First-principles data

Q: What does DFT (PBEsol) give for Hf1 S8 Ti2 Zr1 (space group Pm) (ε_biax = -1.2% in the (001) plane)?
A: The volume is 18.0 Å³/atom.

Task: estimate the rVV10 result for Hg2 La1 (space group P6/mmm).
Answer: volume 27.3 Å³/atom
In the lab, Hg2 La1 (P6/mmm) shows a volume of 25.83 Å³/atom (diffraction).